Simulation summary

According to r2SCAN meta-GGA, hexagonal Hf4CN3 (P63mc) has a formation enthalpy of -1.73 eV atom⁻¹.
At the r²SCANh level, MgWMo2N6 (R3m) shows a volume of 9.4 Å3/atom.
At the r²SCAN with the gap of G₀W₀@r²SCAN, with independent particles level, monoclinic Zn2Ge2Sb3As (C2) (gap: G0W0, wavelength: 365, period: 100, width: 30, height: 150) shows a film refractive index at 365 nm of 3.67 and a film extinction coefficient at 365 nm of 2.07.
At the r2SCAN meta-GGA level, trigonal Ti7Mg14O12N9 (P-3m1) shows a signed distance to the hull of all other phases (positive above) of 7 meV/atom and a DOS(EF) of 0.11 per eV per atom.
At the vdW-DF-cx level, trigonal PtS2 (P-3m1) shows a volume of 17.6 Å3/atom. Experiment gives it a volume of 18.26 Å³/atom (diffraction).
At the r²SCAN+rVV10 level, a (31-2)-oriented monoclinic Bi2In2RbCs5As2 surface (C2/m) shows a surface energy σ of 0.27 J m⁻².
At the r2SCAN meta-GGA level, orthorhombic Rh3Fe8Mn (Pmmm) shows a maximum local magnetic moment of 3.62 Bohr magnetons, a net magnetization of 2.23 T, an absolute spin polarisation at the Fermi level of 56 % and a min(E_non-FM) − EFM of 37 meV per magnetic atom.
According to r²SCAN+U, a (110)-oriented double perovskite WNiBa2O6 surface has a surface energy σ of 1.08 J m⁻².
At the r2SCAN meta-GGA level, orthorhombic IrGeP (Pmn21) shows a crystal density of 10.29 g cm⁻³ and a cohesive energy of 5.33 eV atom⁻¹.
At the r²SCAN+U level, NiCo2(AsO4)2 (P21/c) (remark: the magnetic order is undecided) shows a magnetic moment of 0.15 μ_B/atom.
According to Boltzmann equation in r²SCAN+U, β′-MoO3 (P21/c) (temperature: 300) has a Tr(κph)/3 at 300 K from the phonon Boltzmann equation at the r2SCAN+U level of 4.72 W/(m·K), a lattice thermal conductivity along the least conductive direction at 300 K (BTE, r2SCAN+U) of 3.09 W/(m·K), a lattice thermal conductivity anisotropy κ_max/κ_min at 300 K (r2SCAN+U, BTE) of 2.52, a r2SCAN+U average phonon linewidth-to-frequency ratio at 300 K of 2.4 % and an off-diagonal share of the phonon thermal conductivity at 300 K (Hubbard-corrected r2SCAN) of 17 %.
At the r²SCAN, for the best-conducting or the mean polarisation level, rhombohedral Nb4TiLa4O15 (R-3c) (wavelength: 633, thickness: 10) (remark: above a zero of ε1 at 1.97 eV that is too damped to count) shows a lowest plasmon energy for the electric field along the most conductive direction or averaged over directions of 13.53 eV.
At the r²SCAN+rVV10 level, monoclinic HgTe6 (C2) shows a crystal density of 6.88 g cm⁻³, a signed distance to the hull of all other phases (positive above) of 7 meV/atom and a cohesive energy of 2.27 eV atom⁻¹.
According to r2SCAN meta-GGA, a (01-12)-oriented rhombohedral NbAgO3 surface (R3c) has a surface energy σ of 0.86 J m⁻².
At the r2SCAN meta-GGA level, a (001)-oriented monoclinic Ca2OBr2 surface (P21/m) shows a surface energy σ of 0.15 J m⁻².
According to r2SCAN meta-GGA, a (112)-oriented orthorhombic In2RhCa surface (Cmcm) has a surface energy σ of 0.96 J m⁻².
At the HSE06 with independent particles level, monoclinic Al4GeSiTe2 (Cm) shows an ε∞ (HSE06-IPA) of 9.74 and an α_HSE06(248 nm) of 165.20 per μm.
According to r2SCAN meta-GGA, Ta6PtAl (Pm-3) has a formation enthalpy of -0.33 eV atom⁻¹.
At the r2SCAN meta-GGA level, Y3TaO7 (C2221) shows an incompressibility of 148 GPa.
According to optB86b-vdW, rhombohedral Cu4Se3 (R-3m) has a crystal density of 6.22 g cm⁻³, a signed distance to the hull of all other phases (positive above) of 59 meV/atom and a DOS(EF) of 0.70 per eV per atom.
At the r2SCAN meta-GGA level, MnNiAs (P-62m) shows a magnetic moment of 0.00 μ_B/atom.
At the r2SCAN meta-GGA level, a (100)-oriented orthorhombic Al2NbTaHf4 surface (Amm2) shows a surface energy σ of 2.09 J m⁻².
According to GW (G₀W₀@r²SCAN), BiAuO3 (Pbcm) (start: r²SCAN) has a calculated energy band gap of 1.91 eV.
According to DFT (PBEsol), the (0001) surface of K3C4S (R-3m) has a surface energy σ of 0.04 J m⁻².
According to r2SCAN meta-GGA, rhombohedral Mo3Hf2Si (R-3m) has a magnetic moment of 0.00 μ_B/atom.
At the r²SCANh, of the electrons alone, at long wavelengths level, tetragonal Si2C (P43212) shows a Δn of 0.049 and a n of 3.600.
According to HSE06 hybrid DFT, orthorhombic PtNa2O2 (Immm) (temperature: 300) has a lattice thermal conductivity (LTC) along the highest-LTC direction, HSE06-BTE, 300 K of 48.29 W/(m·K), an isotropic average of κl at 300 K in the absence of isotopic disorder (HSE06 Boltzmann transport calculation) of 21.32 W/(m·K), a 4ph share of the total scattering rate of heat-carrying phonons at 300 K (HSE06 phonon BTE) of 13.3 %, a MFP below which phonons contribute 50% of κ_lat at 300 K (HSE06, BTE) of 57.3 nm, a κL along a at 300 K (HSE06, BTE) of 8.24 W/(m·K) and a lattice thermal conductivity along the b axis at 300 K from the Boltzmann transport equation with HSE06 of 48.29 W/(m·K).
At the r2SCAN meta-GGA level, ilmenite-type TaLiO3 (R-3) shows a formation enthalpy of -2.89 eV atom⁻¹. Measurements on TaLiO3 (hexagonal, R3c) find a formation enthalpy of -1419.2 kJ/mol (298 K).
According to r²SCAN+rVV10, monoclinic ErCl3 (C2/m) has an incompressibility of 14 GPa.
At the r²SCAN, with independent particles level, rhombohedral BiLa7P3S3 (R3) shows a film extinction coefficient at 193 nm of 1.91, a film refractive index at 193 nm of 2.05 and a thickness for OD 3 at 193 nm of 55 nm.
At the r2SCAN meta-GGA level, Ti2Be3Si (P63/mmc) shows a formation enthalpy of -0.44 eV atom⁻¹.
At the HSE06+D3 level, monoclinic SOF2 (Cm) shows a calculated minimum direct band gap of 7.06 eV, a crystal density of 1.96 g cm⁻³ and a signed distance to the hull of all other phases (positive above) of 16 meV/atom.